Computed values

Formula, Space group, Case, Functional, Remark, Result, measured
rhombohedral Ga3AlP3Sb, R3m, "neutral antisite P on the Ga sublattice (P_Ga) (next to 4 P), supercell of 32 atoms", r²SCAN, -, average outward movement of the atoms coordinating the defect site -0.035 Å; largest displacement magnitude among host-lattice atoms 0.150 Å, -
SrCaU2O8, P2/m, -, HISS+SOC, doubtful, electron effective mass 4.54 mₑ, -
tetragonal TaNbIn(100), I4mm, film 5.2 angstroms in thickness, HSE06, -, density of electronic states g(E) within roughly 0.2 eV on either side of the Fermi level 0.576 states/eV per atom, -
tetragonal Ba2PdAg3Ga4, P-4m2, -, r²SCAN, -, mean atomic volume 23.0 Å³ per atom, -
orthorhombic Ta5B2Si, Fmmm, "Sn on the Si site (Sn_Si), on 1 of 4 sublattice sites", MS1, doubtful: it includes the strain energy of another functional's geometry, substitution energy 2.07 eV, -
Ba3SrTa2O9, P-3m1, -, HSE06, -, unit-cell edge length a 5.943 Å; unit cell dimension c 7.625 Å, "a = 5.95, c = 7.47 Å (powder)"
trigonal MgCdHg2Se4, P3m1, "neutral Mg vacancy defect (Vac_Mg), 32 atoms per supercell, pure elements as reference", PBEsol, -, formation energy E_f 4.47 eV, -
tetragonal Mg4GaSn, P4/mmm, -, r²SCAN+D3(BJ)-ATM, -, enthalpy of formation -0.17 eV/atom, -
tetragonal Ta4Pt5Zn(101), P4/mmm, film 11.1 angstroms in thickness, GAM, -, vacuum work function 4.30 eV, -
AuAg2, Immm, "(100) surface, 5.7 Å film", PBEsol, doubtful, vacuum work function 4.48 eV, -
rhombohedral ZrNb3C4, R-3m, "neutral antisite Zr on the Nb sublattice (Zr_Nb) (site 1 of 2), supercell of 32 atoms", r²SCAN, -, average outward movement of the atoms coordinating the defect site 0.041 Å; largest displacement magnitude among host-lattice atoms 0.043 Å, -
monoclinic ordered TlCl0.6Br0.4, C2/m, -, r²SCAN, -, direction-averaged hole mass mh (harmonic mean) 0.532 mₑ, -